First-principles data

Au4MnCu (P2/m)
functional: BEEF-vdW
remark: doubtful: the cell and its end members may not have kept one structure
enthalpy of mixing ΔH_mix from the I4/mmm end members Au2Cu and Au2Mn: 19.65 meV per atom

Y2GaSi (Pm)
functional: DFT-LDA
remark: doubtful: it includes the strain energy of another functional's geometry
enthalpy of mixing ΔH_mix from the Cmcm end members YGa and YSi: -21.36 meV per atom

B19 TiPd (Pmma)
functional: SevenNet-l3i5 (machine-learned potential)
volume per atom: 15.8 Å3/atom
measured: TiPd (Pm-3m): volume 16.08 Å³/atom (diffraction)

lead diselenide (PbSe2) (I4/mcm)
functional: LAK
calculated minimum direct band gap: 0.822 eV

NaCuGaBO4 (I-4)
functional: r²SCAN
remark: without LO-TO splitting
highest optical phonon frequency at Γ: 873 cm^-1

Cs4OBrI (I4mm)
functional: DFT-LDA
remark: doubtful
hole effective mass (harmonic mean over directions): 0.999 m_0

MoIr5 (Cmmm), at 16 GPa
functional: HSE12s
electronic DOS in a window of about ±0.2 eV centered on the Fermi energy: 0.472 states/eV per atom

PtTiNb2S8 (P3m1), (0001) plane strained biaxially by +2.4%, remaining dimensions unchanged
functional: GFN1-xTB (tight binding)
remark: doubtful: it relaxed to a cell whose proportions differ from the given one's by over 8%
calculated bandgap energy: 0.00 eV

Sn2VS3Se3 (P3m1), pressurized to 1 GPa
functional: PBEsol+SOC
magnetic moment per atom: 0.12 μB/atom

Sn2GeSe3 (Cm)
functional: GGA-PBEsol
unit-cell edge length a: 7.116 Å
unit-cell parameter b: 4.106 Å
lattice constant c: 10.13 Å
mass density: 6.138 g/cm3
average nearest-neighbor distance ⟨d_NN⟩: 2.841 Å
average bond length from Se to its 6 closest atoms: 2.913 Å

LuNbSe4 (C2/c)
functional: GGA-PBEsol
remark: without LO-TO splitting
highest optical phonon frequency at Γ: 277 cm^-1

BaPb2F6 (Immm)
functional: GGA-PBEsol
static k value: 24.9